First-principles data

When Pt substituting for Pd in TaPd2 [Immm] (1 in 18) is calculated with DFT (PBEsol), the substitution energy is -0.5 eV.
We ran r2SCAN meta-GGA on the (110) As2 In3 Sb1 surface [Cmc2₁] (8.6 Å film) and found that its ionization potential is 5.2 eV.
When Cd1 Ge1 S4 Tl2 [I4̄2m] is calculated with MGGAC, the hole mass (harmonic mean over directions) is 0.814 m_e.
When tetragonal YC2 [I4/mmm] is calculated with HSE06 hybrid DFT (remark: doubtful: it includes the strain energy of another functional's geometry), the formation energy is -0.3 eV per atom. Experimentally, it has a formation enthalpy of -26 kcal/mol (298.15 K).
When Sn substituting for Sb in SbSeCl [R-3m] (1 in 8) is calculated with DFT-LDA (remark: doubtful), the net spin moment of the cell is 0.018 μB and the largest spin moment on one atom is 0.005 μB.
We ran DFT-LDA on the (112̄0) ordered Ga₀.₇₅Al₀.₂₅N surface [R3m] (6.3 Å film) and found that its calculated smallest direct gap is 1.877 eV. Experiment gives Ga0.75Al0.25N (alloy, P63mc) a band gap of 3.95 eV (film, 106 nm, 300 K, spectroscopic ellipsometry).
When the (110) intermetallic WIr₂In surface [P4/mmm] (4.0 Å film) is calculated with DFT (PBEsol), the work function is 4.8 eV.
When a neutral Tl-site vacancy (VTl) (site 1 of 2) in As1 Bi1 Te4 Tl2 [P2/m] (32-atom cell) is calculated with HSE06 hybrid DFT, the calculated widest gap near the Fermi level is 0.635 eV and the calculated gap between filled and empty levels is 0.000 eV.